Computed values

aragonite-type neodymium orthoborate, P = 3 GPa by PBEsol → volume 11.1 Å³/atom; vs measured: NdBO3 (Pnma) at ambient pressure: volume 11.73 Å³/atom (diffraction)
ordered Sc0.6In0.4N (No. 166), P = 4 GPa by PBEsol → volume 11.5 Å³/atom
SrLaNi2S6 (No. 225) by PET-OMat-S (machine-learned potential) → volume 19.0 Å³/atom
HfNb3O8 (Immm) by MACE-MPA-0 (machine-learned potential) → volume 12.4 Å³/atom
moissanite-6H (silicon carbide) by PET-OMat-S (machine-learned potential) → volume 10.5 Å³/atom; vs measured: volume 10.36 Å³/atom (6-layer polytype, diffraction)
ordered LaTa0.5Nb0.5O4 (No. 3), -1% uniaxial deformation along [001] by MACE-MPA-0+D3(BJ) (machine-learned potential) → volume 13.8 Å³/atom
ordered K0.5Cs0.5Cl0.5I0.5 (No. 123), P = 0.5 GPa by PET-MAD-S 1.6+D3(BJ) (machine-learned potential) → volume 43.7 Å³/atom
hexagonal antiperovskite NaBa3N by PBEsol → volume 41.5 Å³/atom
MnCdTe2 (No. 160), P = 0.5 GPa by PBEsol (remark: not the ground state) → volume 31.9 Å³/atom
Na3AuI4 (No. 166) by PBE → volume 33.0 Å³/atom
ordered Ge0.375Si0.625 (No. 8), +2% uniaxial deformation along [100] by PBEsol → volume 21.2 Å³/atom
Zn3O2S (No. 44), P = 12 GPa by LDA → volume 12.4 Å³/atom
hcp lanthanum (No. 194), -0.8% (0001) biaxial strain by PET-OMat-S (machine-learned potential) → volume 37.2 Å³/atom; vs measured: unstrained La (Fm-3m): volume 37.03 Å³/atom (diffraction)
Zr2Ag (No. 139) by PBEsol → volume 20.6 Å³/atom; vs measured: volume 21.08 Å³/atom (diffraction)
Ba2SnTiO6 (No. 123), +3% (110) biaxial strain by SevenNet-0 (machine-learned potential) → volume 14.5 Å³/atom
Zr2Co3Pd3 (No. 194) by PBE → volume 14.9 Å³/atom
TiGe (No. 216) by PBE → volume 25.0 Å³/atom
Nb2MoRu9 (No. 123), P = 6 GPa by r²SCAN → volume 14.1 Å³/atom
Pd2In (P63/mmc), at 6 GPa by PBE → volume 16.5 Å³/atom
Ni4Cd3Si3 (Pm) by SevenNet-0 (machine-learned potential) (remark: doubtful: it relaxed to a cell whose proportions differ from the given one's by over 8%) → volume 15.3 Å³/atom
ordered CdS0.5Se0.5 (No. 156), +0.5% (0001) biaxial strain by Stillinger-Weber (force field) → volume 26.4 Å³/atom
Hf2Ti5N7 (C2/m), C2/m order with 48% unlike pairs by PBE → volume 10.3 Å³/atom
MgZnO2 (P-4m2), -1.2% biaxial strain in the (100) plane by RPBE → volume 12.4 Å³/atom
Nowotny–Juza lithium zinc arsenide by vdW-DF-C09 → volume 17.4 Å³/atom
cubic palladium diselenide by r²SCAN → volume 20.2 Å³/atom; vs measured: PdSe2 (Pbca): volume 21.20 Å³/atom (diffraction)
SrScSn2Si2 (No. 38), -1.5% (001) biaxial strain by LDA → volume 21.9 Å³/atom
GdPt3In5Ga (Pmmn) by PBE+U → volume 21.7 Å³/atom
InBiS2 (P3m1) by PBE → volume 38.5 Å³/atom
beta-zinc metaphosphate, +0.5% uniaxial deformation along [010] by PBEsol → volume 13.5 Å³/atom; vs measured: unstrained ZnP2O6 (Cc): volume 13.17 Å³/atom (293 K, diffraction)
Cu2NiSn (No. 216) by MACE-MPA-0 (machine-learned potential) → volume 13.8 Å³/atom; vs measured: Cu2NiSn (Fm-3m): volume 13.26 Å³/atom (diffraction)
GeSi2O6 (No. 21), +2% uniaxial deformation along [100] by PET-OMat-S+D3(BJ) (machine-learned potential) → volume 14.8 Å³/atom
Nb2CN (Pmm2), +1% biaxial strain in the (100) plane by SevenNet-l3i5 (machine-learned potential) → volume 11.7 Å³/atom